- ferberite (iron(II) tungstate): PBE volume 11.2 Å³/atom; vs expt.: volume = 11.26 Å³/atom (diffraction)
- rutile (titania): HSEsol static permittivity 203.0; vs expt.: static permittivity = 173 (rutile, single crystal, along the principal crystal axis)